DFT results

orthorhombic Fe4N (space group Cmce, #64) by r2SCAN -> shear modulus 59 GPa, Young's modulus 161 GPa; vs lab value: Fe4N (Pm-3m): Young's modulus = 159 GPa (powder, nanoindentation)
Cr5S6 (space group C2/m) by r2SCAN -> shear modulus 51 GPa, Young's modulus 126 GPa